When Li3Au3H4F2 (Cm, no. 8) is calculated with PET-MAD-S 1.6 (machine-learned potential), the atomic volume is 11 Å³ per atom.
When Sn2PbSiO8 (Imm2, no. 44) is calculated with r²SCAN, the atomic volume is 11 Å³ per atom.
When CsLiHgSe2 (I-4m2, no. 119) is calculated with PET-MAD-S 1.6 (machine-learned potential), the atomic volume is 29 Å³ per atom.
When In4NP3 (Cm, no. 8) is calculated with PBE0, the atomic volume is 23 Å³ per atom.
When BaGa5 (P6/mmm, no. 191) is calculated with PET-OMat-S (machine-learned potential), the atomic volume is 24 Å³ per atom.
When SmCu2Ge2 (I4/mmm, no. 139) is calculated with GGA-PBEsol (remark: not the ground state), the atomic volume is 17 Å³ per atom.
We ran r²SCAN on V2MoCr (Fm-3m) (-0.75% uniaxial strain along [110]) and found that its atomic volume is 13 Å³ per atom.
When ordered In0.5Al0.5N (P3m1, no. 156) (pressurized to 7.5 GPa) is calculated with HSE06, the atomic volume is 12 Å³ per atom.
When ScC2 (P6/mmm, no. 191) is calculated with GGA-PBEsol, the atomic volume is 8 Å³ per atom.
We ran LDA on LaCo2Ge2 (I4/mmm) and found that its atomic volume is 16 Å³ per atom.
We ran r²SCAN+rVV10 on TaAlCu4 (F-43m) and found that its atomic volume is 13 Å³ per atom.
We ran r²SCAN on SrZnPtO4 (P2/m, no. 10) and found that its atomic volume is 14 Å³ per atom.
When In3AlSb2As2 (R3m, no. 160) (-2.4% isotropic strain within the (0001) plane) is calculated with MACE-MPA-0 (machine-learned potential), the atomic volume is 30 Å³ per atom.
We ran AFQMC on CaBrF (F-43m, no. 216) and found that its atomic volume is 22 Å³ per atom.
We ran PET-OMat-S (machine-learned potential) on Sc6Ni2PdZn3 (Cmmm, no. 65) and found that its atomic volume is 18 Å³ per atom.
When Ta2Nb2CN (P3m1, no. 156) (+1% isotropic strain within the (0001) plane) is calculated with PET-MAD-S 1.6 (machine-learned potential), the atomic volume is 14 Å³ per atom.
When ordered Hg0.25Zn0.75S (Cm, no. 8) (pressurized to 1.5 GPa) is calculated with HSE06, the atomic volume is 21 Å³ per atom.
When MgScPt (Cmcm, no. 63) (-3% isotropic strain within the (001) plane) is calculated with PET-OMat-S (machine-learned potential), the atomic volume is 18 Å³ per atom.
When Zr2MoAu (Fm-3m) is calculated with HSE06, the atomic volume is 19 Å³ per atom.
When unstrained Au3In (Pmmn) is measured, the volume is 17.98 Å³/atom (diffraction). When Au3In (Pmmn, no. 59) (uniaxially strained by -3% along [001]) is calculated with r²SCAN+D3(BJ)-ATM, the atomic volume is 18 Å³ per atom.
When CdSnSb2 (I-42d) (+1.2% biaxial strain in the (100) plane) is calculated with r²SCAN, the atomic volume is 35 Å³ per atom.
When Mg2Zn3Se3TeS (Cm, no. 8) is calculated with PET-OMat-S (machine-learned potential), the atomic volume is 25 Å³ per atom.
When Sr4CdHgAs4 (Cm, no. 8) (-0.5% isotropic strain within the (001) plane) is calculated with GGA-PBEsol, the atomic volume is 28 Å³ per atom.
When Cu2Si (Immm) is calculated with GGA-PBEsol, the atomic volume is 12 Å³ per atom.